According to r²SCAN, V2RhC in P63/mmc has a N(E) within ~0.2 eV of E_F of 0.737 states/eV per atom.

At the vdW-DF2 level, Ba2PtCuSb2 in Amm2 shows a N(E) within ~0.4 eV of E_F of 0.519 states/eV per atom.

According to PBEsol, ordered HgS0.25Se0.5Te0.25 in P2/m, No. 10 (remark: doubtful) has a N(E) within ~0.2 eV of E_F of 0.495 states/eV per atom.

According to BEEF-vdW, Li2MgGa in Fm-3m has a ΔE_f of -0.21 eV atom⁻¹.

At the HISS level, Ir2SbAsTe2 in Pm, No. 6 shows an energy of mixing ΔE_mix (reference states: IrAsTe and IrSbTe, both in space group Pmn21) of 27.21 meV/atom.

At the HSE06 level, Y6MoO12 in R-3, No. 148 (under uniaxial strain of -3% in the [11-20] direction) shows a computed minimum direct energy gap of 3.714 eV.

At the r²SCAN+D3(BJ)-ATM level, trigonal silver fulminate (AgNCO) shows a static ε_r of 6.3.

At the MACE-MPA-0 (machine-learned potential) level, SrAuZn2Ga in I4mm, No. 107 shows a bulk elastic modulus of 53 GPa.

At the r²SCAN level, RbHO in Cmc21, No. 36 shows a computed minimum direct energy gap of 4.332 eV.

At the HSE06 level, AlNbO4 in P2/c, No. 13 shows a maximum zone-centre vibrational frequency of the computational cell of 861.7 cm^-1.

According to MS2, FeCoAl2 in Fm-3m has a N(E) within ~0.2 eV of E_F of 0.419 states/eV per atom and an average electron speed at the Fermi level of 4.880 10⁵ m/s.

At the r²SCAN+SOC level, A7 Sb ((10-10) in-plane biaxial strain of +3%, no out-of-plane cell relaxation) shows a computed VBM–CBM gap of 0.00 eV. Measurements on unstrained Sb (amorphous) find a band gap of 0.1 eV.

At the LDA level, Ti4SbN2S in P-6m2, No. 187 shows an atomic volume of 12.7 Å³ per atom.

At the r²SCAN level, AlZn2SbSO5 in P1, No. 1 (lattice fixed to that of ScZn2SbSO5) shows a lowest zone-centre optic mode frequency (negative when imaginary) of 52.98 cm^-1.

According to HISS, Pb3SnTi2O9 in P4mm, No. 99 has an atomic volume of 13.4 Å³ per atom.

According to GFN1-xTB (tight binding), 2H-WSe2 (under uniaxial strain of +0.5% in the [11-20] direction) has an atomic volume of 18.9 Å³ per atom. Experimentally, unstrained WSe2 (P63/mmc) has a volume of 20.26 Å³/atom (diffraction).

According to HSE03, ordered Mg0.5Cd0.5Se0.5S0.5 in Pmm2, No. 25 has an atomic volume of 20.5 Å³ per atom.

According to Stillinger-Weber (force field), ordered Cd0.6Zn0.4S0.8Te0.2 in R3m, No. 160 has an atomic volume of 24.4 Å³ per atom.

According to r²SCAN, TaAgCu4 in F-43m, No. 216 has a density of 11.41 g/cm^3, a mean nearest-neighbour (NN) spacing of 2.546 Å, an a of 6.812 Å and an average distance from the Ta site to its 16 nearest neighbors of 2.855 Å.

According to PBEsol, ordered Rb2S0.5Se0.5 in P4/mmm, No. 123 ((001)-plane biaxial strain: -1%) has a static ε_r of 6.1.

At the r²SCAN+D3(BJ) level, Cs2MoO2S2 in C2/c, No. 15 ((001)-plane biaxial strain: -1.2%) shows an atomic volume of 27.5 Å³ per atom.

According to PBEsol, ZrTi2B6 in R-3m, No. 166 has a G_H of 253.1 GPa, a Hill Young's modulus E_H of 571.6 GPa, a second-order elastic constant C11 of 630.8 GPa, a second-order elastic constant C12 of 67.92 GPa, a second-order elastic constant C13 of 118.4 GPa and a second-order elastic constant C33 of 455.4 GPa.

According to rMS-RPBEl, NbW5Mo2 in I4/mmm has an atomic volume of 16.0 Å³ per atom.

According to PBEsol, K4AuBr2Cl in P2/m (on the lattice of Rb4AuBr2Cl) has a static ε_r of 8.7.